formula; space group; case; theory; remark; result; lab value
ZnO; P3m1; -; DFT (r2SCAN); -; calculated smallest valence-to-conduction band gap at the same k-point 1.152 eV; ZnO (P63mc): band gap 3.2 eV (300 K)
ZnHgGe2P3As; P1; -; DFT (r2SCAN); -; calculated smallest valence-to-conduction band gap at the same k-point 0.878 eV; -
C2H6Br5SeTa; Cmc21; (100) biaxial strain, ε = -0.8%; optB88-vdW; -; calculated smallest valence-to-conduction band gap at the same k-point 1.993 eV; -
C22H24S2; P-1; at 2 GPa; DD-r2SCANH; -; calculated smallest valence-to-conduction band gap at the same k-point 4.425 eV; -
Ca2Ti2S3O3; Fmm2; -; PBE0; -; calculated smallest valence-to-conduction band gap at the same k-point 2.001 eV; -
LaSeH; P-6m2; at the lattice parameters of LuSeH; hybrid DFT (HSE06); -; "calculated smallest valence-to-conduction band gap at the same k-point 2.834 eV; median photon energy hν for optical transitions 6.786 eV"; -
HfSi5N8; I-4; (001)-plane biaxial strain: +3%, cell clamped out of plane; B3PW91; -; calculated smallest valence-to-conduction band gap at the same k-point 4.806 eV; -
Ag2CdGeS4; I-42m; -; hybrid DFT (HSE06); -; calculated smallest valence-to-conduction band gap at the same k-point 1.711 eV; Ag2CdGeS4 (Pna21): band gap 2.32 eV (UV/vis/NIR diffuse reflectance)
LiNO3; R-3c; -; WC; -; calculated smallest valence-to-conduction band gap at the same k-point 3.419 eV; -
In2Ga2B4AsP7; P1; P1 configuration, 17% heteroatomic pairs; hybrid DFT (HSE06); doubtful: a label or description may not fit the structure that was computed; "calculated smallest valence-to-conduction band gap at the same k-point 1.015 eV; total energy with respect to the P1 configuration with 32% unlike-atom pairs 5.605 meV atom⁻¹"; -
ZrSi3C4; Amm2; at the lattice parameters of TiSi3C4; GFN1-xTB (tight binding); -; calculated smallest valence-to-conduction band gap at the same k-point 1.364 eV; -
C5H5N3O; P-1; at 4 gigapascals; revPBE0; -; calculated smallest valence-to-conduction band gap at the same k-point 4.381 eV; -
C6HBr2N3O6; C2; at 3 gigapascals; DFT (LDA); -; calculated smallest valence-to-conduction band gap at the same k-point 2.191 eV; -
Ag3AsO4; R3c; ε_[11-20] = -1%, uniaxial; optPBE-vdW; doubtful: the gap is so narrow that the bands may be crossed or inverted; calculated smallest valence-to-conduction band gap at the same k-point 0.229 eV; Ag3AsO4 (P-43n): optical gap 1.55 eV (from a Tauc plot for direct transitions, at an unstated temperature, by diffuse reflectance, on a powder)
Ti3ZrS3Se5; Cm; -; HSE06+D3(BJ); doubtful; calculated smallest valence-to-conduction band gap at the same k-point 0.444 eV; -
SO2; Aea2; -; evGW0@r2SCAN; -; calculated smallest valence-to-conduction band gap at the same k-point 8.172 eV; -